{"compound": "Mn₅O₈", "space_group": "Imm2, No. 44", "method": "r2SCAN+U", "remark": "the magnetic order is undecided", "largest atomic moment [μB]": 4.01, "magnetisation [T]": 0.71, "lead of parallel spins over the best other order [meV per magnetic atom]": -7, "expt.": "Mn5O8 (C2/m): ordered moment 2.4 μB (for Mn, 9 K, neutron powder diffraction)"}
{"compound": "MnNiTl₂Cl₆", "space_group": "P4/mmm, No. 123", "method": "r2SCAN+U", "largest atomic moment [μB]": 4.41, "magnetisation [T]": 0.00, "lead of parallel spins over the best other order [meV per magnetic atom]": -89}
{"compound": "AgMnSe2", "space_group": "I-42d", "method": "r2SCAN+rVV10", "largest atomic moment [μB]": 3.94, "magnetisation [T]": 0.47, "size of the spin polarisation at Fermi level [%]": 100, "lead of parallel spins over the best other order [meV per magnetic atom]": 101}
{"compound": "Cs₂FeO₅As", "space_group": "Ama2, No. 40", "method": "r2SCAN+U", "largest atomic moment [μB]": 3.68, "magnetisation [T]": 0.00, "lead of parallel spins over the best other order [meV per magnetic atom]": -218}
{"compound": "RuNaRb₂Cl₆", "space_group": "P3̄m1, No. 164", "method": "r2SCAN+rVV10", "remark": "the magnetic order is undecided", "largest atomic moment [μB]": 0.74, "magnetisation [T]": 0.00, "lead of parallel spins over the best other order [meV per magnetic atom]": 0.0}
{"compound": "FeBa₄O₅", "space_group": "Cmcm, No. 63", "method": "PBE+U", "largest atomic moment [μB]": 3.29, "magnetisation [T]": 0.00, "lead of parallel spins over the best other order [meV per magnetic atom]": -66}
{"compound": "Fe2VF6", "space_group": "C2/m", "method": "r2SCAN+U", "largest atomic moment [μB]": 3.48, "magnetisation [T]": 0.54, "lead of parallel spins over the best other order [meV per magnetic atom]": -14.4}
{"compound": "TiFeSbO₆", "space_group": "R3, No. 146", "method": "r2SCAN+U", "largest atomic moment [μB]": 3.93, "magnetisation [T]": 0.00, "lead of parallel spins over the best other order [meV per magnetic atom]": -3}